Computed values

We ran PBE+U on orthorhombic CoNaCl3 [Cmcm] and found that its magnetic moment is 0.60 μB/atom.

When orthorhombic NbHfPb2O6 [Pmm2] is calculated with DFT (PBE) (remark: doubtful: it includes the strain energy of another functional's geometry), the formation energy per atom is -2.27 eV/atom.

We ran HSE06@PBE on monoclinic ordered Hf0.5Zr0.5S2 [P2_1/m] and found that its computed bandgap energy is 2.04 eV.

We ran DFT-LDA on monoclinic In3AlSc2N6 [P2/m] and found that its computed E_g^dir is 1.316 eV.

In experiments on InP (phase not stated), the band gap is 1.35 eV (direct, unstrained). When cubic indium monophosphide [Pa-3] (in the InAs lattice) is calculated with HSEsol, the computed bandgap energy is 0.00 eV.

We ran RPBE on Sr2TaSnO6 [P4/mmm] (remark: doubtful) and found that its D(E) averaged from about 0.2 eV below to about 0.2 eV above E_F is 0.185 states/eV per atom.

Experimentally, unstrained HfO2 (Pbca) has a volume of 11.04 Å³/atom (diffraction). When OI-hafnium(IV) oxide ((100) plane strained biaxially by +0.8%) is calculated with SevenNet-0 (machine-learned potential), the cell volume per atom is 11.8 Å³ per atom.

When trigonal Mo3Nb2ZrN6 [P3m1] is calculated with PET-OMAD-S (machine-learned potential), the lowest optical phonon frequency at Γ (imaginary shown as negative) is 85.46 cm⁻¹.

When cubic TiSnSr2O6 [Fm-3m] (P = 5 GPa) is calculated with DFT (PBE) (remark: doubtful), the conduction-band effective mass is 3.19 m_0.

We ran DFT (PBEsol) on hexagonal cadmium monosulfide (-0.8% [11-20] uniaxial strain) and found that its E_strain is 0.290 meV per atom and its longitudinal stress in uniaxial tension (+) or compression (−) is -0.401 GPa.

When rhombohedral ordered Hg0.8Zn0.2Se [R3m] (+1% [0001] uniaxial strain) is calculated with Stillinger-Weber (force field), the cell volume per atom is 27.0 Å³ per atom.

When trigonal ordered Na1.5Li1.5As [P3m1] is calculated with DFT (r2SCAN), the conduction-band effective mass is 0.16 m_0.

In experiments on unstrained Zn3Mn (α), the ordered moment is 2.5 μB (for Mn, neutron diffraction). We ran DFT-LDA on Zn3Mn [Pm-3m] (on the lattice of Ni3Mn) and found that its D(E) averaged from about 0.2 eV below to about 0.2 eV above E_F is 0.319 states/eV per atom, its average v_F is 4.549 10⁵ m/s, its spin polarization P close to the Fermi level is -1.70 % and its largest on-site spin moment is 1.352 μ_B.

When LaBiRu2O6 [R32] is calculated with DFT-LDA, the magnetic moment is 0.16 μB/atom.

When hexagonal CrTa2N3 [P-6] is calculated with DFT (PBEsol), the D(E) averaged from about 0.2 eV below to about 0.2 eV above E_F is 0.363 states/eV per atom, the spin polarization P close to the Fermi level is 69.58 % and the largest on-site spin moment is 1.300 μ_B.

We ran PBE+D3(BJ) on monoclinic Ti2P2As3Br3 [Cm] (in the Ti2P2As3I3 lattice) and found that its D(E) averaged from about 0.2 eV below to about 0.2 eV above E_F is 0.430 states/eV per atom.

In experiments on Sn3N4 (γ, spinel, Fd-3m), the band gap is 1.55 eV. When beta-tritin tetranitride [P6_3/m] is calculated with PBE0, the computed bandgap energy is 2.10 eV.

When hexagonal PbMgLa2 [P6_3/mmc] is calculated with MACE-MPA-0 (machine-learned potential), the formation energy per atom is -0.17 eV/atom.

We ran rVV10 on orthorhombic PbCoH3 [Cmcm] (P = 3 GPa) and found that its cell volume per atom is 10.9 Å³ per atom.

Experiment gives NiO (Fm-3m) a volume of 9.08 Å³/atom (diffraction). We ran DFT (PBE) on tetragonal nickelous oxide [P4_2/mmc] and found that its cell volume per atom is 10.0 Å³ per atom.

We ran DFT-LDA on monoclinic Ag3TlSe2 [C2/m] ((001) plane strained biaxially by -2.4%) and found that its computed bandgap energy is 0.21 eV.

When trigonal calcium nitride chloride [P-3m1] is calculated with hybrid DFT (HSE06), the computed bandgap energy is 3.31 eV.

We ran DFT (r2SCAN) on trigonal Ga2InBN4 [P3m1] (P = 4 GPa) and found that its computed E_g^dir is 1.321 eV.

When rhombohedral SnMg2SiO6 [R3] is calculated with PBE+U (remark: doubtful), the reciprocal of the direction-averaged inverse hole effective mass is 2.127 m_0.

We ran DFT (PBE) on tetragonal Hf2CN [P4/mmm] ((001) plane strained biaxially by -1.6%) (remark: doubtful) and found that its E_strain is 12.98 meV per atom.

When tetragonal TaScBa2O6 [P4/mmm] ((110) plane strained biaxially by +1%) is calculated with DFT (PBE), the lattice parameter along the a axis is 4.148 angstrom, the lattice parameter c is 8.507 angstrom, the theoretical density is 6.769 g/cm³, the mean nearest-neighbour distance is 2.198 angstrom, the shortest O–neighbor distance in the first coordination shell is 1.972 angstrom and the maximum distance from O to its first-shell neighbors is 2.074 angstrom.

When β-trigermanium tetranitride is calculated with PBE+D3(BJ), the computed E_g^dir is 1.858 eV.

We ran DFT (r2SCAN) on cubic InZn [Pm-3m] and found that its cell volume per atom is 20.6 Å³ per atom.

When SnGeSi4N8 [Pm] (+3% biaxial strain in the (001) plane, other dimensions held) is calculated with DFT (PBE), the conduction-band effective mass is 0.35 m_0.

Measurements on CuRh2Se4 (Fd-3m) find a = 10.264 Å (cubic spinel, 300 K, powder XRD). We ran DFT (PBEsol) on CuRh2Se4 [Fd-3m] and found that its lattice parameter along the a axis is 10.23 angstrom, its theoretical density is 7.269 g/cm³, its mean nearest-neighbour distance is 2.403 angstrom, its shortest Rh–neighbor distance in the first coordination shell is 2.466 angstrom and its maximum distance from Rh to its first-shell neighbors is 2.466 angstrom.

When WSnS3Se [P3m1] (-2% biaxial strain in the (0001) plane) is calculated with PBE+D3(BJ), the D(E) averaged from about 0.2 eV below to about 0.2 eV above E_F is 0.312 states/eV per atom, the E_strain is 9.527 meV per atom and the avg. in-plane stress (+ = tension) is -2.708 GPa.

We ran DFT (PBE) on trigonal HfSiC2 [P3m1] and found that its formation energy per atom is -0.08 eV/atom.